DFT (PBE) gives Zn substituting for Al (ZnAl) in AlSb (P3m1) (1 in 18) a lattice parameter a of 4.390 Å, a c of 7.225 Å, an average of the 4 shortest interatomic distances from the doping site of 2.660 Å and a ΔV_atom/V_atom of -0.312 %. DFT (PBEsol) predicts that O substituting for F (OF) in CaF2 (Fm-3m) (1 in 16) has a lattice parameter a of 5.429 Å, an average of the 4 shortest interatomic distances from the doping site of 2.363 Å and a ΔV_atom/V_atom of 0.508 %. DFT (PBE) gives scheelite-type O4SiZr a lattice parameter a of 4.772 Å and a c of 10.62 Å. As measured, it has a = 4.738, c = 10.506 Å. DFT (PBEsol) predicts that HfSi6Ta2 (C222) has a lattice parameter a of 4.820 Å, a cell length b of 8.297 Å, a c of 6.638 Å, a density of 8.868 g/cm3, a mean NN distance of 2.587 Å and a shortest interatomic contact of 2.560 Å. PBE+D3(BJ) predicts that I substituting for S in Mo2SSe2Te (P3m1) (1 in 4) has a lattice parameter a of 3.313 Å, a c of 13.04 Å, an average of the 3 shortest interatomic distances from the doping site of 2.732 Å and a ΔV_atom/V_atom of 2.874 %. PBE+D3(BJ) predicts that Nb substituting for Mo in 2H-MoS2 (P63/mmc) (1 in 8) has a lattice parameter a of 3.175 Å, a c of 11.91 Å, an average of the 6 shortest interatomic distances from the doping site of 2.430 Å and a ΔV_atom/V_atom of 0.356 %. DFT (PBEsol) predicts that Pt substituting for Cu (PtCu) (next to 3 Ag and 8 Al) in AgAl6CoCu2 (P3m1) (1 in 6) has a lattice parameter a of 4.148 Å, a c of 10.07 Å, an average of the 11 shortest interatomic distances from the doping site of 2.669 Å and a ΔV_atom/V_atom of 0.974 %. DFT (PBEsol) predicts that Al substituting for Zn (site 2 of 4) in MgZn2O3 (P3m1) (1 in 12) has a lattice parameter a of 3.252 Å, a c of 15.49 Å, an average of the 4 shortest interatomic distances from the doping site of 1.807 Å and a ΔV_atom/V_atom of 0.089 %.